Simulation summary

Compound & Symmetry & expt. & Functional & Volume [Å³ per atom] \\
\hline
YSc$_4$AlIn$_2$N$_8$ & Pm, monoclinic & - & SevenNet-l3i5 (machine-learned potential) & 12.0 \\
Cs$_2$PO$_3$F & Pnma, orthorhombic & volume 20.90 Å³/atom (240 K, diffraction) & PBEsol & 20.5 \\
NiAs-type CrTe & P6$_3$/mmc, hexagonal & volume 21.31 Å³/atom (diffraction) & CHGNet 0.3.0 (machine-learned potential) & 23.2 \\
PbSnI$_6$ & R3, rhombohedral & - & r2SCAN+D3(BJ) & 42.3 \\
CeOS & P3m1, trigonal & - & PBE+D3(BJ) & 19.4 \\
Mg$_{5}$PbSSe$_{4}$Te & No. 8 & - & r2SCAN & 28.6 \\
Mg$_2$ZnCd$_5$O$_8$ & Pm, monoclinic & - & MACE-MPA-0+D3(BJ) (machine-learned potential) & 14.7 \\
SrAg2Au3 & Cmmm & - & PBEsol & 21.0 \\
t-ZrO$_2$ & - & volume 11.16 Å³/atom (diffraction) & r2SCAN & 11.3 \\
In$_3$Ga$_2$AlN$_6$ & Cm, monoclinic & - & r2SCAN & 13.1 \\
GaAl$_5$PAs$_5$ & Pm, monoclinic & - & PBE & 23.1 \\
AuInO$_2$ & R$\bar{3}$m, rhombohedral & - & r2SCAN & 14.8 \\
TiMoN & I4$_1$md, tetragonal & - & MACE-MPA-0 (machine-learned potential) & 12.2 \\
GeSi$_2$ & Imma, orthorhombic & - & MACE-MPA-0 (machine-learned potential) & 21.3 \\
γ-AlH$_3$ & - & volume 9.52 Å³/atom (293 K, diffraction) & PBEsol & 9.5 \\
Al$_7$InGa$_2$As$_4$Sb$_6$ & Pm, monoclinic & - & PBEsol & 27.1 \\
Hf$_2$Ni$_8$As$_3$P & Amm2, orthorhombic & - & PBEsol & 12.6 \\
RuRh$_3$ & Pm$\bar{3}$m, cubic & - & r2SCAN & 13.7 \\
In$_4$AlGa$_3$N$_8$ & Pm, monoclinic & - & PBE & 13.7 \\
MgCd$_3$O$_4$ & P$\bar{4}$3m, cubic & - & MACE-MPA-0+D3(BJ) (machine-learned potential) & 15.3 \\
Sn$_2$SSe & R$\bar{3}$m, rhombohedral & - & PBE & 26.2 \\
Mg$_2$ZnPd & Fm$\bar{3}$m, cubic & - & MACE-MPA-0 (machine-learned potential) & 16.7 \\
In3GaPSb3 & Pmm2 & - & optB88-vdW & 32.6 \\
θ-Al$_2$O$_3$ & C2/m, monoclinic & volume 9.37 Å³/atom (diffraction) & PBEsol & 9.5 \\